DFT results

[SOGGA] Ga5N2Sb3 (Imm2): electronic density of states near the Fermi level (within about 0.2 eV) = 0.241 states/eV per atom
[r²SCAN] MgY3C (Pm-3m), on the lattice of MgY3O: electronic density of states near the Fermi level (within about 0.2 eV) = 1.224 states/eV per atom
[GGA-PBEsol] titanium gallium germanide Ti2GaGe3 (No. 38), biaxially strained by +2.4% in the (001) plane: electronic density of states near the Fermi level (within about 0.2 eV) = 0.351 states/eV per atom, strain energy per atom = 15.80 meV atom⁻¹, average in-plane normal stress (+ tensile, − compressive) = 6.409 GPa
[GGA-PBEsol] CsCl-type VRu, biaxially strained by +2% in the (110) plane: electronic density of states near the Fermi level (within about 0.2 eV) = 1.686 states/eV per atom, avg. Fermi velocity v_F = 2.890 10⁵ m/s, strain energy per atom = 12.74 meV atom⁻¹, average in-plane normal stress (+ tensile, − compressive) = 7.370 GPa
[HSE] intermetallic CrW2 (No. 12): electronic density of states near the Fermi level (within about 0.2 eV) = 0.367 states/eV per atom, Voigt–Reuss–Hill shear modulus = 166.2 GPa, aggregate Young's modulus Y (VRH) = 423.1 GPa, ν_H = 0.273, longitudinal wave speed c_L in a polycrystal = 5.750 km/s, v_t (polycrystal) = 3.214 km/s
[MVS] cobalt vanadium silicide Co2VSi3 (No. 115): electronic density of states near the Fermi level (within about 0.2 eV) = 0.443 states/eV per atom
[HSE] magnesium palladium telluride MgPdTe (No. 216): electronic density of states near the Fermi level (within about 0.2 eV) = 0.027 states/eV per atom
[BLYP] copper manganese arsenide CuMnAs (No. 129) (remark: not the ground state): electronic density of states near the Fermi level (within about 0.2 eV) = 0.662 states/eV per atom, spin polarization near E_F = -12.72 %, max. atomic spin moment m_s = 2.696 Bohr magnetons; vs experiment: CuMnAs (tetragonal Cu2Sb type, P4/nmm): ordered moment 3.6 μB (film, for Mn, 300 K, neutron diffraction)
[HSE] intermetallic BaNi3Cu2 (No. 191): electronic density of states near the Fermi level (within about 0.2 eV) = 0.334 states/eV per atom, Voigt–Reuss–Hill shear modulus = 43.04 GPa, aggregate Young's modulus Y (VRH) = 112.0 GPa, second-order elastic constant C11 = 139.8 GPa, second-order elastic constant C12 = 70.05 GPa, second-order elastic constant C13 = 60.41 GPa
[r²SCAN] intermetallic NbMo5 (No. 123): electronic density of states near the Fermi level (within about 0.2 eV) = 0.542 states/eV per atom, direction-averaged Drude plasma frequency = 7.619 eV, ħω_p,ab = 7.708 eV, Drude ħω_p (c-axis component) = 7.436 eV, direction-averaged ρλ = 7.429 10⁻¹⁶ Ω m², basal-plane resistivity scaling figure of merit (ρ_0λ) = 7.401 10⁻¹⁶ Ω m²
[vdW-DF-cx] intermetallic La2PdIrIn4 (No. 38): electronic density of states near the Fermi level (within about 0.2 eV) = 0.657 states/eV per atom
[SCAN] titanium niobium phosphide TiNbP2 (No. 160), fixed ScNbP2 cell: electronic density of states near the Fermi level (within about 0.2 eV) = 0.737 states/eV per atom, avg. Fermi velocity v_F = 3.181 10⁵ m/s
[MS2] silver copper chloride AgCu2Cl4 (No. 82): electronic density of states near the Fermi level (within about 0.2 eV) = 1.107 states/eV per atom
[r2SCAN+rVV10] lanthanum scandium indium oxide La2ScInO (No. 123): electronic density of states near the Fermi level (within about 0.2 eV) = 0.895 states/eV per atom
[HSE06+D3(BJ)] tin platinum selenide SnPt2Se6 (No. 164), +1.5% biaxial (0001) strain at constant perpendicular cell length: electronic density of states near the Fermi level (within about 0.2 eV) = 0.082 states/eV per atom, strain energy per atom = 6.813 meV atom⁻¹, average in-plane normal stress (+ tensile, − compressive) = 3.325 GPa
[WC] intermetallic Nb3W2Mo4 (No. 164) (remark: doubtful): electronic density of states near the Fermi level (within about 0.2 eV) = 0.554 states/eV per atom